Calculated properties

SnTaS$_3$Se (space group Pm, No. 6), sheet, thickness of 2 layers by r2SCAN+D3(BJ) => nearest-neighbor distance averaged over all atoms 2.488 angstrom, thickness d from the bottommost to the topmost atom 8.891 angstrom, average spacing between adjacent layers 5.920 angstrom
SiSe2 (space group Ibam), Cl substituting for Se, 4.17% Cl by PBE (remark: doubtful: the cell may not be fully relaxed) => net spin magnetisation per cell 0.330 Bohr magnetons, largest on-site spin moment 0.042 Bohr magnetons
WCTe (space group Cmc2$_1$, No. 36), sheet, 1 ML by PET-OMAD-S (machine-learned potential) (remark: doubtful: it includes the strain energy of another functional's geometry) => formation energy per atom 0.4 eV atom⁻¹
gallium (Ga) (space group Cmce, No. 64), (010) surface plane, 3.9 Å thin film by LDA (remark: doubtful) => electronic density of states near the Fermi level (within about 0.2 eV) 0.358 states/eV per atom
In2ScGaAl4O12 (space group P1) by PBEsol (remark: doubtful: it relaxed to a cell whose proportions differ from the given one's by over 8%) => formation energy referenced to the Cm phases of InGaAl$_2$O$_6$ and InScAl$_2$O$_6$ 12.46 meV/atom
SnSc$_2$O$_5$ (space group Cmcm, No. 63), (001) surface plane, 5.2 Å thin film by PBEsol => conduction band minimum below the vacuum level 1.9 eV
Co3Se4 (space group C2/m), (001) surface, 10.6 Å film by LDA => magnetic moment per atom 0.0 μ_B/atom
WSSe (space group P-3m1) by rSCAN => calculated minimum vertical band gap 1.820 eV [lab value: WSSe (alloy, P63/mmc): optical gap = 1.77 eV (1 layer, micro-photoluminescence peak)]
half-Heusler CoZrSb by GLLB-SC => calculated minimum vertical band gap 2.351 eV
Ge$_7$C (space group P3m1, No. 156), $\mathrm{C_{Ge}}^{×}$ (site 3 of 7), cell size N$_{atoms}$ = 32 by GFN1-xTB (tight binding) => electronic density of states near the Fermi level (within about 0.4 eV) 0.166 states/eV per atom
α-PbO2-type SnO2 (space group Pbcn), (001) surface, 5.3 Å film by LDA => calculated minimum vertical band gap 0.831 eV [lab value: SnO2 (Pbcn): band gap = 3.74 eV (film, optical transmission)]
MgZn3S4 (space group P3m1), (11-20) surface, 9.6 Å film by HSE06@PBE => calculated minimum vertical band gap 3.929 eV [lab value: Zn0.75Mg0.25S (alloy, P63mc): band gap = 3.95 eV (film, 300 K, optical transmission)]